Compound & Space group & Case & lab value & Method & Remark & Result \\
\hline
Cu$_3$La$_2$Ca & P4/mmm, tetragonal & - & - & PBEsol & - & V/N 22.8 A^3/atom \\
(001) VB$_3$ surface & C2/m, monoclinic & 5.5 Å thick layer & - & HSE06 & - & calculated electronic band gap 0.00 eV \\
SnCu$_2$MgTe$_4$ & P$\bar{4}$2m, tetragonal & - & - & PBEsol & - & E$_{form}$ -0.26 eV/atom \\
Zn$_3$MgO$_4$ & Cmmm, orthorhombic & Cd$_{Zn}$ (site 2 of 2), sublattice concentration 1/12 & - & vdW-DF2 & doubtful: it includes the strain energy of another functional's geometry & substitution energy E$_{sub}$ 1.18 eV \\
AlZnLa & C2/m, monoclinic & - & - & PBEsol & - & V/N 22.2 A^3/atom \\
(10$\bar{1}$0) Al$_3$Co$_2$RhHf$_3$ surface & P$\bar{6}$2m, hexagonal & 5.9 Å thick layer & - & HSE12s & - & work function φ 3.57 eV \\
(11$\bar{2}$0) ScKO$_2$ surface & P6$_3$/mmc, hexagonal & 6.4 Å thick layer & - & r²SCAN+D3(BJ) & - & ionization potential (IP) 3.87 eV \\
Ca2CuO3 & Immm & - & band gap 1.7 eV (electron spectroscopy) & r²SCAN & - & calculated electronic band gap 0.00 eV \\